C15 NbCo2
functional: r2SCAN
volume: 12.4 Å³ per atom
expt.: volume = 12.95 Å³/atom (diffraction)

TiCo2As2 (#164)
functional: SevenNet-l3i5 (machine-learned potential)
elastic constant C44: 41.79 GPa
highest zone-centre vibration of the computed cell: 279.5 cm⁻¹
Poisson's ratio (Hill average): 0.386
longitudinal speed of sound in a polycrystal: 4.724 km/s
transverse speed of sound in a polycrystal: 2.035 km/s
elastic Debye temperature: 279.1 K

Ge4SSe3 (Pm)
functional: rVV10
remark: doubtful: it includes the strain energy of another functional's geometry
formation energy: -0.28 eV per atom

Cs2BiSbS4 (R3m), 1 + 1 superlattice
functional: PET-OMAD-S (machine-learned potential)
shear modulus (Hill average): 19.00 GPa
Young's modulus (Hill average): 48.94 GPa
elastic constant C11: 59.63 GPa
elastic constant C12: 25.20 GPa
elastic constant C13: 25.58 GPa
elastic constant C33: 76.49 GPa

ordered Mo0.5W0.5 (#123), SL with (m, n) = (3, 3)
functional: PET-OMAD-S (machine-learned potential)
volume: 15.5 Å³ per atom

TaNbSe2S2 (#8), SL with (m, n) = (1, 1)
functional: HSE06+D3(BJ)
density of states within about 0.4 eV of the Fermi level: 0.388 states/eV per atom

ordered Mo1.5W1.5Ge (#148), SL with (m, n) = (2, 2)
functional: PBEsol
volume: 14.9 Å³ per atom

Ni3HgAlGa (Pmmm), 1 + 1 superlattice
functional: PBEsol
volume: 12.9 Å³ per atom

Sc2InS (#194)
functional: HSE06
calculated band gap: 0.00 eV

zinc-blende gallium bismuthide
functional: PBEsol
volume: 31.7 Å³ per atom

Zr3Cd (#223)
functional: PBEsol
calculated band gap: 0.00 eV

MnP-type zirconium monotelluride
functional: LAK
density of states within about 0.4 eV of the Fermi level: 0.428 states/eV per atom